Simulation summary

compound, symmetry, case, experimental value, theory, remark, calculated band gap [eV]
Pb2SiS4 (lead thiosilicate), "P21/m, No. 11", -, -, HSE06, -, 2.59
Al4 Ir3 Pt1, "P2/m, No. 10", -, -, HSE06, -, 0.00
Mo1 Ni2 Rh1, "P4/mmm, No. 123", -, -, LDA, -, 0.00
C4 Ta1 Zr3, "Pm-3m, No. 221", -, -, PBEsol, -, 0.00
BaMg2O3, Immm, -, -, SCAN0, -, 5.79
Mg6MnAs2, P-62m, P-62m order with 42% unlike pairs, -, HSE06, not the ground state, 0.00
TlPbI3 (thallium lead triiodide), "Cmcm, No. 63", "ε_biax = +3.6% in the (001) plane, all other strains zero", unstrained TlPbI3 (Cmcm): band gap 2.3 eV (indirect), HSE06@PBE, -, 2.78
Ge1 In1 Te3, "P-31m, No. 162", -, -, LDA, -, 0.25
cubic antiperovskite Sr3SnO, -, -, -, HSE06, -, 0.22
Cr1 Ni2 S4, "I-42m, No. 121", -, -, HSE06, -, 0.00
Ba2BiTaO6, R-3, -0.8% uniaxial strain along [11-20], "Ba2BiTaO6 (R-3): band gap 3.2 eV (film, 40 nm, optical absorption)", HSE06@PBE, "doubtful: the cells may differ in a second way, such as a distortion that only some of them made, so their differences needn't come from the stated change", 3.55
Cs4TiO4, C2/m, -, -, PBEsol, -, 0.80